Simulation summary

Formula; Symmetry; System; experiment; Method; Calculated smallest direct gap [eV]
CsKMgSe2; P-4m2; -; -; r2SCAN; 2.253
antiperovskite Na₃OI; -; -; -; WC; 1.955
monoclinic HfO₂; P2₁/c; +3% uniaxial deformation along [100]; unstrained HfO2 (monoclinic, P21/c): smallest direct gap = 5.61 eV (powder, 300 K, diffuse reflectance); HSE06@PBE; 5.756
ordered Mg₀.₄Zn₀.₆O; R3m; -; Mg0.4Zn0.6O (alloy, wurtzite, P63mc): optical gap = 4.35 eV (film, 298 K, direct-gap plot, excitonic edge, barrier layer, optical transmittance); vdW-DF-cx; 1.261
A-type Y₂O₃; P3̄m1; -; Y2O3 (Ia-3): band gap = 5.6 eV (approximate); GW (G₀W₀@PBE); 6.018
wurtzite LiBr; P6₃mc; ε = -4.5% along [11̄00], all other strain components zero; unstrained LiBr (Fm-3m): band gap = 7.9 eV; GW (G₀W₀@PBE); 7.427
ScGaAl2N4; Pm; +2.25% uniaxial strain along [010]; -; GW (G₀W₀@PBEsol); 4.264
OsAs₂; Pnnm; same cell size and shape as FeAs₂; -; B3LYP; 2.120
Na₃H₆NbO₇; R3; same cell size and shape as Na₃H₆VO₇; -; PBE0; 7.396
rutile TiO₂; P4₂/mnm; -2% uniaxial deformation along [100]; unstrained TiO2 (rutile, P42/mnm): smallest direct gap = 3.2 eV; PBE; 1.938
Ga2LuAlO6; R3; -; -; HSE06@PBE; 5.645
3R-MoS₂; R3m; (0001) biaxial strain, ε = -1.5%; -; PBE0@PBE; 3.168
Zn₃CdS₃Se; Pm; (001) plane strained biaxially by +1.5%, remaining dimensions unchanged; -; WC; 1.372
SnNaN; P6₃mc; -; -; HSE06@PBE; 2.100
thortveitite-type In₂Ge₂O₇; -; -; band gap = 4.43 eV; HSE06@PBE; 3.760
Pb2ZrTiO6; R3m; -; -; PBE0; 5.003
SnTiBa₂O₆; P4/mmm; +4.5% uniaxial deformation along [110]; -; HSE06; 3.152
Ga2Ge4O11; P-1; on the lattice of In2Ge4O11; -; r2SCAN+D3(BJ); 2.193
ordered Sc₀.₅Ga₀.₅N; R3̄m; same cell size and shape as ScInN₂; -; WC; 1.693
HfSiO₄; I4₁md; -; -; PBE; 3.276
Zr₂PbSrO₆; P4/mmm; -; -; HSE06; 4.341
tetragonal BaTiO3; P4mm; +1.6% biaxial strain in the (100) plane; unstrained BaTiO3 (tetragonal, P4mm): smallest direct gap = 3.13 eV (single crystal, 298 K, from k^2 extrapolation, optical absorption edge); r2SCAN+D3(BJ); 2.715
K2PdAs2; Cmcm; -; -; r2SCAN; 0.949
LaBiAl2O6; R32; at 8 GPa; -; mBJ; 3.865
ZrO₂; P4₂/nmc; (100) biaxial strain, ε = -3%; ZrO2 (tetragonal, P42/nmc): smallest direct gap = 5.87 eV (film, nanostructure, 5 nm layers in Al2O3 nanolaminate, Al2O3 absorption subtracted, optical transmission and reflection); HSE06@PBE; 6.005
ordered Cd₀.₅Hg₀.₅Br₂; P4̄m2; (001) biaxial strain, ε = +1%; -; HSE06; 2.618
SiGe5N8; Pm; -3% biaxial strain in the (010) plane; -; HSE06@PBE; 4.516
ordered Hf₀.₇₅Zr₀.₂₅O₂; Amm2; (001) biaxial strain, ε = -0.75%; -; PBE; 4.518
InGaSeTe; Ima2; -3.6% biaxial strain in the (001) plane; -; SCAN; 0.427
In₂Cu₂S₃Se; C2; -; CuInS1.5Se0.5 (alloy, I-42d): band gap = 1.3 eV (film, spray pyrolysis); r2SCAN; 0.293
ordered Ge₀.₂₅Si₀.₇₅O₂; Pmmm; shear strain of +1.5% between the [001] and [100] directions; -; HSE06@PBE; 5.973
Zr₂LaKO₆; Pmm2; -; -; PBE0@PBE; 6.356